Calculated properties

Formula	Space group	Case	Theory	Remark	Result	observed
tetragonal intermetallic TiAl<sub>4</sub>	I4/m	-	DFT (PBEsol)	-	300 K lattice-scattering resistivity in the basal plane 27.21 uOhm cm; c-axis ρ<sub>e</sub>-ph at 300 K 54.81 uOhm cm; electron-phonon interaction constant lambda 0.616; 300 K electron mean free path 4.538 nm	-
hexagonal zirconium copper phosphide (Zr<sub>6</sub>CuP<sub>2</sub>)	P-62m	-	r2SCAN meta-GGA	-	300 K lattice-scattering resistivity in the basal plane 112.7 uOhm cm; c-axis ρ<sub>e</sub>-ph at 300 K 44.63 uOhm cm; electron-phonon interaction constant lambda 0.639; 300 K electron mean free path 2.411 nm	-
hexagonal lanthanum copper silicide (LaCuSi)	P-6m2	-	DFT (PBEsol)	-	300 K lattice-scattering resistivity in the basal plane 39.94 uOhm cm; c-axis ρ<sub>e</sub>-ph at 300 K 112.3 uOhm cm; electron-phonon interaction constant lambda 0.408; 300 K electron mean free path 5.571 nm	-
α-Ti	P6<sub>3</sub>/mmc	-	DFT (PBEsol)	-	300 K lattice-scattering resistivity in the basal plane 52.15 uOhm cm; c-axis ρ<sub>e</sub>-ph at 300 K 49.93 uOhm cm; electron-phonon interaction constant lambda 0.637; 300 K electron mean free path 2.534 nm	resistivity 45.35 μΩ cm (α, hexagonal close-packed, single crystal, in the basal plane, 298 K), resistivity 48 μΩ cm (single crystal, along c, 273 K), electron–phonon coupling constant 0.38 (hcp)
trigonal titanium niobium aluminum carbide (Ti<sub>5</sub>NbAl<sub>2</sub>C<sub>4</sub>)	P3m1	-	r2SCAN meta-GGA	-	300 K lattice-scattering resistivity in the basal plane 32.97 uOhm cm; c-axis ρ<sub>e</sub>-ph at 300 K 130.6 uOhm cm; electron-phonon interaction constant lambda 0.372; 300 K electron mean free path 6.516 nm	-
In2Pd3Zn	P4/mmm	on the lattice of Mg2Pd3Zn	r2SCAN meta-GGA	-	300 K lattice-scattering resistivity in the basal plane 8.200 uOhm cm; c-axis ρ<sub>e</sub>-ph at 300 K 7.842 uOhm cm; electron-phonon interaction constant lambda 0.369; 300 K electron mean free path 15.11 nm	-
trigonal barium lanthanum gold arsenide (BaLaAu<sub>2</sub>As<sub>2</sub>)	P-3m1	keeping the BaLaNi<sub>2</sub>As<sub>2</sub> lattice	DFT (PBEsol)	-	300 K lattice-scattering resistivity in the basal plane 62.53 uOhm cm; c-axis ρ<sub>e</sub>-ph at 300 K 440.1 uOhm cm; electron-phonon interaction constant lambda 0.488; 300 K electron mean free path 3.677 nm	-
rhombohedral lanthanum gallium telluride (La<sub>2</sub>GaTe)	R-3m	-	r2SCAN meta-GGA	-	300 K lattice-scattering resistivity in the basal plane 111.0 uOhm cm; c-axis ρ<sub>e</sub>-ph at 300 K 242.4 uOhm cm; electron-phonon interaction constant lambda 0.692; 300 K electron mean free path 2.468 nm	-
Ta6CN2	P-31m	-	r2SCAN meta-GGA	-	300 K lattice-scattering resistivity in the basal plane 34.70 uOhm cm; c-axis ρ<sub>e</sub>-ph at 300 K 19.53 uOhm cm; electron-phonon interaction constant lambda 0.370; 300 K electron mean free path 6.614 nm	-
trigonal Nb<sub>5</sub>VCN<sub>5</sub>	P3m1	-	r2SCAN meta-GGA	-	300 K lattice-scattering resistivity in the basal plane 19.54 uOhm cm; c-axis ρ<sub>e</sub>-ph at 300 K 83.84 uOhm cm; electron-phonon interaction constant lambda 0.203; 300 K electron mean free path 10.20 nm	-
tetragonal intermetallic WMo<sub>2</sub>	P4/mmm	-	DFT (PBEsol)	-	300 K lattice-scattering resistivity in the basal plane 5.966 uOhm cm; c-axis ρ<sub>e</sub>-ph at 300 K 6.325 uOhm cm; electron-phonon interaction constant lambda 0.377; 300 K electron mean free path 12.77 nm	-
tetragonal intermetallic Ag<sub>2</sub>CuSn	P4/mmm	keeping the Pd<sub>2</sub>CuSn lattice	DFT (PBEsol)	-	300 K lattice-scattering resistivity in the basal plane 4.918 uOhm cm; c-axis ρ<sub>e</sub>-ph at 300 K 5.045 uOhm cm; electron-phonon interaction constant lambda 0.268; 300 K electron mean free path 17.91 nm	-
tetragonal titanium niobium boride (Ti<sub>2</sub>NbB<sub>2</sub>)	P4/mbm	keeping the Ti<sub>2</sub>VB<sub>2</sub> lattice	DFT (PBEsol)	-	300 K lattice-scattering resistivity in the basal plane 37.60 uOhm cm; c-axis ρ<sub>e</sub>-ph at 300 K 15.84 uOhm cm; electron-phonon interaction constant lambda 0.581; 300 K electron mean free path 3.780 nm	-
AlB2-type ZrB2	P6/mmm	-	DFT (PBEsol)	-	300 K lattice-scattering resistivity in the basal plane 4.495 uOhm cm; electron-phonon interaction constant lambda 0.114; 300 K electron mean free path 50.49 nm	resistivity 9.2 μΩ cm (hexagonal)
trigonal intermetallic BaYPd<sub>2</sub>Ga<sub>2</sub>	P-3m1	-	r2SCAN meta-GGA	-	300 K lattice-scattering resistivity in the basal plane 35.03 uOhm cm; c-axis ρ<sub>e</sub>-ph at 300 K 143.2 uOhm cm; electron-phonon interaction constant lambda 0.685; 300 K electron mean free path 3.323 nm	-
hexagonal niobium zinc carbide (Nb<sub>2</sub>ZnC)	P6<sub>3</sub>/mmc	-	DFT (PBEsol)	-	300 K lattice-scattering resistivity in the basal plane 50.16 uOhm cm; c-axis ρ<sub>e</sub>-ph at 300 K 52.11 uOhm cm; electron-phonon interaction constant lambda 0.333; 300 K electron mean free path 6.215 nm	-
rhombohedral tantalum tungsten nitride (TaW<sub>2</sub>N<sub>3</sub>)	R32	-	r2SCAN meta-GGA	-	300 K lattice-scattering resistivity in the basal plane 31.97 uOhm cm; c-axis ρ<sub>e</sub>-ph at 300 K 27.86 uOhm cm; electron-phonon interaction constant lambda 1.327; 300 K electron mean free path 2.420 nm	-
hexagonal strontium platinum phosphide (SrPtP)	P-6m2	-	r2SCAN meta-GGA	-	300 K lattice-scattering resistivity in the basal plane 19.41 uOhm cm; c-axis ρ<sub>e</sub>-ph at 300 K 283.1 uOhm cm; electron-phonon interaction constant lambda 0.602; 300 K electron mean free path 5.466 nm	-
tetragonal intermetallic Sc<sub>4</sub>HfRu	P4/mmm	-	r2SCAN meta-GGA	-	300 K lattice-scattering resistivity in the basal plane 76.44 uOhm cm; c-axis ρ<sub>e</sub>-ph at 300 K 157.3 uOhm cm; electron-phonon interaction constant lambda 0.620; 300 K electron mean free path 2.896 nm	-
tetragonal intermetallic Ba<sub>2</sub>Sr<sub>2</sub>Pd	P4/mmm	-	r2SCAN meta-GGA	-	300 K lattice-scattering resistivity in the basal plane 30.91 uOhm cm; c-axis ρ<sub>e</sub>-ph at 300 K 49.73 uOhm cm; electron-phonon interaction constant lambda 0.188; 300 K electron mean free path 10.63 nm	-
C14 Be<sub>2</sub>Mo	-	-	DFT (PBEsol)	-	300 K lattice-scattering resistivity in the basal plane 27.84 uOhm cm; c-axis ρ<sub>e</sub>-ph at 300 K 16.15 uOhm cm; electron-phonon interaction constant lambda 0.353; 300 K electron mean free path 7.112 nm	-
trigonal Zr<sub>4</sub>In<sub>2</sub>BN	P-3m1	-	r2SCAN meta-GGA	-	300 K lattice-scattering resistivity in the basal plane 25.47 uOhm cm; c-axis ρ<sub>e</sub>-ph at 300 K 87.13 uOhm cm; electron-phonon interaction constant lambda 0.318; 300 K electron mean free path 6.516 nm	-
tetragonal tungsten molybdenum silicide (W<sub>2</sub>MoSi)	P4<sub>2</sub>/mmc	keeping the V<sub>2</sub>MoSi lattice	r2SCAN meta-GGA	-	300 K lattice-scattering resistivity in the basal plane 9.155 uOhm cm; c-axis ρ<sub>e</sub>-ph at 300 K 10.19 uOhm cm; electron-phonon interaction constant lambda 0.378; 300 K electron mean free path 10.09 nm	-
tetragonal barium copper germanide (BaCuGe<sub>3</sub>)	I4mm	-	r2SCAN meta-GGA	-	300 K lattice-scattering resistivity in the basal plane 10.77 uOhm cm; c-axis ρ<sub>e</sub>-ph at 300 K 75.52 uOhm cm; electron-phonon interaction constant lambda 0.302; 300 K electron mean free path 14.34 nm	-
hexagonal Hf<sub>4</sub>AsGaN<sub>2</sub>	P-6m2	keeping the Hf<sub>4</sub>AuGaN<sub>2</sub> lattice	r2SCAN meta-GGA	-	300 K lattice-scattering resistivity in the basal plane 41.23 uOhm cm; c-axis ρ<sub>e</sub>-ph at 300 K 75.48 uOhm cm; electron-phonon interaction constant lambda 0.582; 300 K electron mean free path 4.279 nm	-
hexagonal intermetallic Cu<sub>6</sub>ZnAl	P-6m2	-	r2SCAN meta-GGA	-	300 K lattice-scattering resistivity in the basal plane 4.564 uOhm cm; c-axis ρ<sub>e</sub>-ph at 300 K 3.166 uOhm cm; electron-phonon interaction constant lambda 0.228; 300 K electron mean free path 22.80 nm	-
hexagonal titanium nitride (Ti<sub>3</sub>N)	P6<sub>3</sub>22	-	r2SCAN meta-GGA	doubtful	300 K lattice-scattering resistivity in the basal plane 158.5 uOhm cm; c-axis ρ<sub>e</sub>-ph at 300 K 47.66 uOhm cm; electron-phonon interaction constant lambda 0.255; 300 K electron mean free path 4.552 nm	-
tetragonal intermetallic Mg<sub>2</sub>AuRh	P4/mmm	-	r2SCAN meta-GGA	-	300 K lattice-scattering resistivity in the basal plane 6.021 uOhm cm; c-axis ρ<sub>e</sub>-ph at 300 K 6.638 uOhm cm; electron-phonon interaction constant lambda 0.136; 300 K electron mean free path 34.20 nm	-
hexagonal intermetallic YAg<sub>2</sub>Al	P6<sub>3</sub>/mmc	keeping the YPd<sub>2</sub>Al lattice	r2SCAN meta-GGA	-	300 K lattice-scattering resistivity in the basal plane 15.29 uOhm cm; c-axis ρ<sub>e</sub>-ph at 300 K 42.12 uOhm cm; electron-phonon interaction constant lambda 0.431; 300 K electron mean free path 6.568 nm	-
hexagonal intermetallic Ti<sub>4</sub>InAl	P-6m2	-	DFT (PBEsol)	doubtful	300 K lattice-scattering resistivity in the basal plane 198.2 uOhm cm; c-axis ρ<sub>e</sub>-ph at 300 K 106.6 uOhm cm; electron-phonon interaction constant lambda 1.106; 300 K electron mean free path 1.212 nm	-
tetragonal intermetallic ScLaRu<sub>2</sub>Sn<sub>2</sub>	P4mm	-	r2SCAN meta-GGA	-	300 K lattice-scattering resistivity in the basal plane 45.32 uOhm cm; c-axis ρ<sub>e</sub>-ph at 300 K 83.50 uOhm cm; electron-phonon interaction constant lambda 0.339; 300 K electron mean free path 4.648 nm	-
trigonal intermetallic CaLaIr	P3m1	-	r2SCAN meta-GGA	doubtful	300 K lattice-scattering resistivity in the basal plane 62.25 uOhm cm; c-axis ρ<sub>e</sub>-ph at 300 K 52.93 uOhm cm; electron-phonon interaction constant lambda 0.256; 300 K electron mean free path 8.781 nm	-